Computed values

Formula; Space group; System; Method; Result; experiment
Li2TlAlSe4; I-4, no. 82; -; PET-OMAD-S (machine-learned potential); "stiffness matrix element C44 20.51 GPa; ν_VRH 0.319; longitudinal wave velocity of the polycrystalline aggregate 3.326 km/s; polycrystalline transverse sound velocity 1.713 km/s; ΘD (elastic) 195.9 K"; -
GaAl2B2N5; Imm2; at 8 GPa; DFT (r2SCAN); atomic volume 8.4 Å^3/atom; -
Ti2NiPdGa2; P-6m2, no. 187; at 12 GPa; DFT (LDA); density of states within about 0.2 eV of the Fermi energy 0.596 states/eV per atom; -
Bi4O7; P-1, no. 2; -; GW (G0W0@r2SCAN); calculated bandgap 2.33 eV; band gap 1.82 eV (powder, UV-vis diffuse reflectance)
delafossite YCuO2; R-3m, no. 166; -; DFT (PBEsol); atomic volume 15.1 Å^3/atom; -
Sc3Ru2Au; Cmmm; -; DFT (PBEsol); "density of states within about 0.2 eV of the Fermi energy 0.304 states/eV per atom; Voigt–Reuss–Hill shear modulus 68.30 GPa; Hill-averaged Young's modulus 177.6 GPa; ħω_p (directional average) 4.210 eV; bulk resistivity × MFP, directional mean 18.56 10⁻¹⁶ Ω m²; ν_VRH 0.300"; -
PtNO2F6; Cmmm, no. 65; at 6 GPa; r2SCAN+D3(BJ); calculated bandgap 0.00 eV; -
Sr2NiAgSi6; Amm2, no. 38; -; hybrid DFT (HSE06); formation energy -0.30 eV atom⁻¹; -